Calculated properties

formula  symmetry  system  lab value  theory  result
TiWCuAl  F-43m  -  -  r²SCAN  bulk modulus B_0 162 GPa
AlRu  P6_3/mmc, hexagonal  in the AlCu lattice  -  PBEsol  Debye temperature from elastic wave velocities 538.8 K
fluorite-type lutetium dihydride  Fm-3m, cubic  +1.5% (001) biaxial strain  unstrained LuH2 (cubic fluorite, Fm-3m): resistivity 9.3 μΩ cm (295 K, four-probe resistivity)  r²SCAN  ρ(300 K) 14.7 μΩ-cm
NbSiAs  P4/nmm, tetragonal  -  volume 16.04 Å³/atom (diffraction)  r²SCAN  atomic volume 16.2 A^3/atom
Sr4H4BrCl3  I4mm, tetragonal  -  -  PBEsol  directionally averaged hole effective mass (harmonic mean) 0.858 m_e; G_H 24.50 GPa; VRH-averaged elastic modulus E 61.55 GPa; max. Γ phonon freq. (computed cell) 948.1 cm⁻¹; mixing enthalpy with respect to P4/nmm SrHCl and P4/nmm SrHBr 5.623 meV/atom; Hill-averaged Poisson ratio 0.256
CuPt  P-6m2  -  -  PW91  average band velocity magnitude at E_F 7.604 10⁵ m/s; Drude plasma energy ħω_p averaged over directions 7.060 eV; Drude ħω_p (ab-plane component) 7.819 eV; c-axis Drude plasma frequency 5.221 eV; product of resistivity and electron mean free path, averaged over directions 8.005 10⁻¹⁶ Ω m²; (ρλ)_ab 6.732 10⁻¹⁶ Ω m²
fluorite-type strontium fluoride  -  -1.5% (110) biaxial strain  -  GW (G0W0 from PBEsol)  computed direct band gap 10.40 eV
TaNbRu2  P4/mmm, tetragonal  -  -  PBE  ΔE_f -0.27 eV atom⁻¹